First-principles data

Calculations on MnFe₈Pt (Cmmm) with PET-OMat-S (machine-learned potential) yield an energy of formation of -0.02 eV/atom.
Calculations on SrHfSb₂O₈ (P3̄m1) with MACE-MPA-0 (machine-learned potential) yield a lowest optical phonon at the zone centre (negative if imaginary) of -125.2 cm⁻¹.
With r2SCAN meta-GGA, we obtain for Ba2SrRhSe6 (Fm-3m) a density of 5.221 g/cm³, a mean distance to the nearest neighbour of 2.746 Å, a lattice constant a of 10.61 Å and a mean distance from the Rh site to its 6 nearest neighbours of 2.441 Å.
With rSCAN, we obtain for Zr4PbCdC2 (P-6m2) (on the lattice of Zr4GeCdC2) a density of states within about 0.2 eV of the Fermi level of 0.469 states/eV per atom.
Calculations on Mn₅CoNi (R3m) ((0001) biaxial strain, ε = -1%) with r2SCAN meta-GGA yield a lattice constant a of 2.419 Å, a lattice constant c of 42.28 Å, a density of 9.119 g/cm³, a mean distance to the nearest neighbour of 2.411 Å, a shortest distance from Co to its first shell of neighbours of 2.401 Å and a longest distance from Co to its first shell of neighbours of 2.480 Å.
Calculations on VPt₂Se₅Te (P3m1) with r2SCAN+rVV10 yield a theoretical band gap of 0.00 eV.
Calculations on CdZr2Mo (P4/mmm) with TM yield a volume of 20.0 Å³/atom.
Calculations on AsSeCl (P2₁/m) with rev-vdW-DF2 yield a volume of 24.5 Å³/atom.
Calculations on SrPbMgH₆ (P3m1) (shear strain of +1.2% between the [0001] and [11̄00] directions) with HSE06 hybrid DFT yield a mean distance to the nearest neighbour of 2.047 Å, a shortest distance from Mg to its first shell of neighbours of 1.885 Å and a longest distance from Mg to its first shell of neighbours of 2.109 Å.
Calculations on InGaCl₆ (C2) with RS-DDH yield a theoretical smallest direct gap of 6.394 eV.
With DFT (PBEsol), we obtain for Mo₂RhPt (Cmmm) a bulk modulus of 299 GPa.
With DFT (PBEsol), we obtain for Sr2ZrTaO6 (Fm-3m) (-0.5% uniaxial strain along [110]) a density of states within about 0.2 eV of the Fermi level of 0.190 states/eV per atom, an energy relative to the unstrained cell of 0.186 meV/atom and a uniaxial stress, positive in tension of -0.878 GPa.
With PET-OMat-S+D3(BJ) (machine-learned potential), we obtain for C₅H₉NO₃S (P1) (remark: without LO-TO splitting) a top optical phonon of 3385 cm-1. In the lab, it shows a highest zone-centre phonon of 3390 cm⁻¹ (FTIR).
Calculations on CeV2 (P6/mmm) (on the lattice of LuV2) with AM05 yield a theoretical band gap of 0.00 eV.
Calculations on UNi₅ (F4̄3m) ((111) biaxial strain, ε = +3%) with r2SCAN meta-GGA yield a volume of 12.9 Å³/atom.
With r2SCAN meta-GGA, we obtain for orthorhombic AgCNS (Pnnm) ((001) biaxial strain, ε = +1%) a longest distance from S to its first shell of neighbours of 1.645 Å and a strain normal to the (001) plane of -1.510 %.
Calculations on ReTe2Cl12 (P-1) (+2.4% uniaxial strain along [001], other dimensions held) with r2SCAN+rVV10 yield a mean distance to the nearest neighbour of 2.346 Å, a shortest distance from Re to its first shell of neighbours of 2.358 Å and a longest distance from Re to its first shell of neighbours of 2.363 Å.
Calculations on PtSn₂Nb₂S₁₀ (P3̄m1) (external pressure of 6 GPa) with r2SCAN+D3(BJ) yield a theoretical band gap of 0.00 eV.
With DFT (PBEsol), we obtain for Nb3CrAl2Si2 (P3m1) a density of states within about 0.2 eV of the Fermi level of 0.639 states/eV per atom, a shear modulus (Hill average) of 56.61 GPa, a Young's modulus (Hill average) of 149.5 GPa, an elastic constant C11 of 171.8 GPa, an elastic constant C12 of 101.8 GPa and an elastic constant C13 of 132.1 GPa.
With DFT-LDA, we obtain for BaPb (P-1) a density of states within about 0.2 eV of the Fermi level of 0.487 states/eV per atom.
Calculations on Fe₃InSn₂ (P6/mmm) (external pressure of 12 GPa) with DFT (PBEsol) yield a change in volume of -7.676 %.
With DFT (PBEsol), we obtain for GaAl₆Sb₄As₃ (R3m) an energy of formation of -0.21 eV/atom.
Calculations on a sheet of ThNI with HSE06 hybrid DFT yield an ionization energy of 6.49 eV.
With DFT (PBEsol), we obtain for DyHgPb (F4̄3m) a density of 11.08 g/cm³, a mean distance to the nearest neighbour of 3.028 Å, a lattice constant a of 6.992 Å and a mean distance from the Hg site to its 8 nearest neighbours of 3.028 Å.